## orthorhombic CaFeVO5 (space group P212121, orthorhombic)
r²SCAN results
largest atomic moment: 3.64 μB
magnetisation: 0.00 T
lead of parallel spins over the best other order: -136 meV per magnetic atom

## tetragonal CsLiMn2Sb2 (space group I4mm, tetragonal)
HSE06 results
largest atomic moment: 4.37 μB
magnetisation: 0.00 T

## tetragonal Ti6InAlN2 (space group P4/mmm, tetragonal)
r²SCAN results
largest atomic moment: 0.12 μB
magnetisation: 0.07 T
size of the spin polarisation at Fermi level: 16 %
lead of parallel spins over the best other order: 1 meV per magnetic atom

## orthorhombic Cr2Mo3O12 (space group Pbcn, orthorhombic)
r2SCAN+U results
largest atomic moment: 2.36 μB
magnetisation: 0.00 T
lead of parallel spins over the best other order: -9 meV per magnetic atom

## rhombohedral Cs2AgFeF6 (space group R-3m, rhombohedral)
r2SCAN+U results
largest atomic moment: 4.09 μB
magnetisation: 0.00 T
lead of parallel spins over the best other order: -1 meV per magnetic atom

## monoclinic AuIrF8 (space group P21, monoclinic)
GGA-PBE results
largest atomic moment: 1.12 μB
magnetisation: 0.00 T
size of the spin polarisation at Fermi level: 0.0 %
lead of parallel spins over the best other order: 0.0 meV per magnetic atom

## NiMn2F6 (space group C2/c)
r2SCAN+U results
largest atomic moment: 4.23 μB
magnetisation: 0.00 T
lead of parallel spins over the best other order: -16 meV per magnetic atom

## rhombohedral LaCuO3 (space group R-3c, rhombohedral)
r²SCAN results
largest atomic moment: 0.71 μB
magnetisation: 0.00 T
lead of parallel spins over the best other order: -90 meV per magnetic atom

## Cs2Cr2Cl5F (space group Cc)
r2SCAN+U+rVV10 results
largest atomic moment: 3.10 μB
magnetisation: 0.00 T
lead of parallel spins over the best other order: -12.2 meV per magnetic atom

## cubic double perovskite Sr2MnTeO6
r²SCAN results
largest atomic moment: 4.02 μB
magnetisation: 0.00 T
lead of parallel spins over the best other order: -75 meV per magnetic atom

## cubic Mn3Co11Si2 (space group Pm-3m, cubic)
r²SCAN results
largest atomic moment: 3.33 μB
magnetisation: 1.87 T
size of the spin polarisation at Fermi level: 39 %
lead of parallel spins over the best other order: 70 meV per magnetic atom

## orthorhombic CrSCl (space group Imma, orthorhombic)
r2SCAN+rVV10 results
remark: the magnetic order is undecided
largest atomic moment: 2.59 μB
magnetisation: 0.00 T
lead of parallel spins over the best other order: -1 meV per magnetic atom

## cubic ScNi4Rh (space group F-43m, cubic)
GGA-PBEsol results
largest atomic moment: 0.37 μB
magnetisation: 0.26 T
size of the spin polarisation at Fermi level: 12 %
lead of parallel spins over the best other order: 5 meV per magnetic atom

## tetragonal Sr6NiZn2 (space group I4/m, tetragonal)
r²SCAN results
largest atomic moment: 0.40 μB
magnetisation: 0.03 T
size of the spin polarisation at Fermi level: 3 %
lead of parallel spins over the best other order: 34 meV per magnetic atom

## rhombohedral Mn3CSb (space group R-3m, rhombohedral)
r²SCAN results
largest atomic moment: 3.11 μB
magnetisation: 0.00 T
size of the spin polarisation at Fermi level: 0.0 %
lead of parallel spins over the best other order: -185.2 meV per magnetic atom

## tetragonal Ti3Cu4 (space group I4/mmm, tetragonal)
GGA-PBE results
largest atomic moment: 0.29 μB
magnetisation: 0.00 T
size of the spin polarisation at Fermi level: 0.0 %
lead of parallel spins over the best other order: -1 meV per magnetic atom
experiment: ordered moment = 0.17 μB (single crystal, for Ti, 5 K, single-crystal neutron diffraction)

## WF3 (space group R-3c)
r²SCAN results
largest atomic moment: 1.42 μB
magnetisation: 0.00 T
lead of parallel spins over the best other order: -61.4 meV per magnetic atom

## tetragonal Ce2Y3Sb3 (space group P4/mmm, tetragonal)
GGA-PBE results
largest atomic moment: 0.42 μB
magnetisation: 0.00 T
size of the spin polarisation at Fermi level: 0.0 %
lead of parallel spins over the best other order: -1 meV per magnetic atom

## tetragonal KSrCo2O4 (space group I-4, tetragonal)
r2SCAN+U results
largest atomic moment: 2.81 μB
magnetisation: 0.10 T
lead of parallel spins over the best other order: -107 meV per magnetic atom

## Ra3Mo2O5N2 (space group I4/mmm)
r²SCAN results
largest atomic moment: 0.38 μB
magnetisation: 0.00 T
lead of parallel spins over the best other order: -111 meV per magnetic atom

## LiIr3 (space group P63/mmc)
r²SCAN results
largest atomic moment: 0.38 μB
magnetisation: 0.26 T
size of the spin polarisation at Fermi level: 31 %
lead of parallel spins over the best other order: 4 meV per magnetic atom

## NbVS2 (space group P-3m1)
GGA-PBE results
largest atomic moment: 0.79 μB
magnetisation: 0.00 T
size of the spin polarisation at Fermi level: 0.0 %
lead of parallel spins over the best other order: -13 meV per magnetic atom

## cubic NbFeCoZn (space group F-43m, cubic)
r²SCAN results
largest atomic moment: 2.20 μB
magnetisation: 0.00 T
size of the spin polarisation at Fermi level: 0.0 %

## Mn3S16 (space group P-1)
GGA-PBE results
largest atomic moment: 2.71 μB
magnetisation: 0.00 T
lead of parallel spins over the best other order: -8 meV per magnetic atom